DFT results

Heusler TaNi₂Al, +1% equibiaxial strain in (001) by WC => mean atomic volume 13.1 Å3/atom
HfPtGe₂ [No. 129] by WC => mean atomic volume 16.9 Å3/atom
MgAgAs-type TiPtGe, P = 5 GPa by OFR2 => mean atomic volume 16.9 Å3/atom
NbCo2Cu [Fm-3m] by DFT (PBEsol) => mean atomic volume 12.0 Å3/atom
CrF₆ [No. 148], P = 1 GPa by r²SCAN+rVV10 (remark: doubtful) => mean atomic volume 11.5 Å3/atom
HfThF8 [I-4m2] by CAM-B3LYP+SOC => mean atomic volume 14.2 Å3/atom
SrInB₂O₆ [No. 148] by DFT (PBEsol) => mean atomic volume 12.4 Å3/atom
RuNO2F6 [Cmmm], at 1.5 GPa by HSE06+D3(BJ) => mean atomic volume 12.6 Å3/atom
MgAlBF8 [Cm] by rVV10 => mean atomic volume 12.9 Å3/atom
AgO [No. 131] by DFT (PBEsol) => mean atomic volume 14.3 Å3/atom; vs experiment: AgO (C2/c): volume 13.33 Å³/atom (diffraction)
Ca₂Pt₃Rh [No. 166] by PET-OMAD-S (machine-learned potential) => mean atomic volume 18.0 Å3/atom
stannite Cu₂ZnSnS₄ by DFT (PBEsol) => mean atomic volume 19.4 Å3/atom; vs experiment: Cu2ZnSnS4 (I-4): volume 20.02 Å³/atom (293 K, diffraction)
Pd₂Tl₃ [No. 164] by hybrid DFT (HSE06) => mean atomic volume 22.2 Å3/atom
Sr2AuBiO6 [C2/m] by DFT (PBEsol) => mean atomic volume 15.0 Å3/atom
ScPdCuGe₂ [No. 119], -3.6% equibiaxial strain in (001) by WC => mean atomic volume 15.8 Å3/atom
Cu₂Ga₂S₅ [No. 164] by r²SCAN+rVV10 => mean atomic volume 18.3 Å3/atom
Cs4ZnP2 [R-3m] by DFT (PBEsol) => mean atomic volume 40.9 Å3/atom
CaHOF [R3m], -0.8% biaxial strain in the (0001) plane by DFT (PBEsol) => mean atomic volume 13.2 Å3/atom
CsRb₂TaSe₄ [No. 121] by DFT (PBEsol) => mean atomic volume 36.4 Å3/atom
Ga₃Al₃P₂Sb₄ [No. 156], -0.75% strain applied along the [112̄0] axis by DFT (LDA) => mean atomic volume 25.3 Å3/atom
SrAgRhH6 [F-43m] by MS2 => mean atomic volume 10.5 Å3/atom
Hf4CuC2S [P-6m2] by DFT (PBEsol) => mean atomic volume 14.8 Å3/atom
Y3Ga [Pm-3m] by AM05 => mean atomic volume 25.5 Å3/atom
AlB₃PNAs₂ [No. 8] by GFN1-xTB (tight binding) => mean atomic volume 12.6 Å3/atom
Li2SrGeS4 [I-42m] by hybrid DFT (HSE06) => mean atomic volume 21.0 Å3/atom; vs experiment: volume 20.73 Å³/atom (293 K, diffraction)
Na₄Ta₃NbO₁₂ [No. 229] by DFT (PBEsol) => mean atomic volume 12.3 Å3/atom
CaMgAl₂ [No. 225] by DFT (PBEsol) => mean atomic volume 21.2 Å3/atom
InB₂P₃ [No. 156] by SevenNet-0 (machine-learned potential) => mean atomic volume 15.7 Å3/atom
InGaSe2Te [Cm] by r²SCAN+D3(BJ) => mean atomic volume 27.9 Å3/atom
Ir₄P₄TeSe₃ [No. 146] by PET-OMAD-S (machine-learned potential) => mean atomic volume 16.8 Å3/atom
Sc₂SeO [No. 166] by DFT (PBEsol) => mean atomic volume 14.9 Å3/atom
Ga₂TeSe [No. 160], +3% equibiaxial strain in (0001) by r²SCAN+D3(BJ) => mean atomic volume 28.5 Å3/atom